First-principles data

Formula, Symmetry, Case, Method, Remark, Result, experiment
rhombohedral ZrTiN2, R-3m, -, r2SCAN, -, calculated density 6.431 g/cm3; average nearest-neighbor distance 2.186 Å; a-axis lattice constant 3.129 Å; unit cell dimension c 15.26 Å; shortest interatomic distance involving Ti 2.162 Å, -
15R-ZnS, R3m, -3% uniaxial strain along [1-100], r2SCAN, -, ΔE vs. the undeformed cell 5.334 meV per atom; applied uniaxial stress (σ > 0 for tension) -2.866 GPa, -
tetragonal MgCd2Hg2Se5, I-4m2, -2.4% uniaxial strain along [110], vdW-DF, -, ΔE vs. the undeformed cell 1.113 meV per atom; applied uniaxial stress (σ > 0 for tension) -0.454 GPa, -
Ti6PdPt, Pm-3, +0.75% biaxial strain in the (110) plane, PBEsol, -, atomic volume 15.6 Å3/atom, -
cubic Ti4Pt4Sn3Si, P-43m, -, r2SCAN, -, average electron effective mass 0.91 m0, -
6H-CdI2, P3m1, -, DD-r2SCANH, -, theoretical lowest direct bandgap 4.160 eV, "CdI2 (P63mc): smallest direct gap 3.8 eV (at an unstated temperature, by optical reflectivity, on a single crystal)"
rhombohedral Ba2CuZn, R3m, -, HSE06+D3(BJ), -, E_form -0.04 eV per atom, -
tetragonal Cs2ThBr5I, I4mm, -0.8% uniaxial strain along [100], HSE06, -, theoretical band gap 4.86 eV, -
rhombohedral PtN2O2, R-3m, at 2 GPa, SevenNet-l3i5+D3(BJ) (machine-learned potential), -, minimum optical phonon frequency ω_min at the Γ point (imaginary modes negative) -122.1 cm-1, -
trigonal Zn6S3Se2Te, P3m1, -, PBEsol, doubtful: the gap is so narrow that the bands may be inverted, average electron effective mass 0.12 m0, -
orthorhombic CaAuC2, Amm2, -, r2SCAN, -, atomic volume 15.0 Å3/atom, -
orthorhombic MnCoPtNi, Pmmm, -, optB86b-vdW, -, atomic volume 12.1 Å3/atom, -
tetragonal BaAgGa, P4/nmm, -, PBEsol, -, electronic density of states near the Fermi level (within about 0.2 eV) 0.781 states/eV per atom; polycrystalline shear modulus in the Voigt-Reuss-Hill approximation 11.53 GPa; E_Hill 30.10 GPa; C11 58.80 GPa; C12 13.73 GPa; C13 19.88 GPa, -
monoclinic Co2Fe, C2/c, +1.2% uniaxial strain along [010], SevenNet-0 (machine-learned potential), -, ΔE vs. the undeformed cell 0.605 meV per atom; applied uniaxial stress (σ > 0 for tension) 1.444 GPa, -
Rh3Ga, P63/mmc, -, HSE06, -, E_form -0.44 eV per atom, -
CaHe2TiF6, Fm-3m, -, PBEsol, -, theoretical band gap 4.88 eV, -
tetragonal ScNi2Si2, I4/mmm, -, PBEsol, -, atomic volume 13.6 Å3/atom, -
rhombohedral Hf3Nb3Au2, R32, -, HSE06, -, E_form -0.23 eV per atom, -
orthorhombic Cr2InGaO8, Imm2, -, PBEsol, -, atomic volume 10.3 Å3/atom, -
CsRb2P, Fm-3m, -, HSE12s, -, theoretical band gap 1.50 eV, -
Ti2NiAu, P4mm, -, HSEsol, -, atomic volume 14.6 Å3/atom, -
cubic Ba2LuPO6, Fm-3m, +0.8% biaxial strain in the (001) plane, PET-MAD-S 1.6 (machine-learned potential), -, minimum optical phonon frequency ω_min at the Γ point (imaginary modes negative) 142.2 cm-1, -
hexagonal WPt5, P-62m, at 6 GPa, r2SCAN+SOC, -, atomic volume 15.0 Å3/atom, -
Ga3Al3N2Sb4, P3m1, -, LAK, -, electronic density of states near the Fermi level (within about 0.4 eV) 0.172 states/eV per atom, -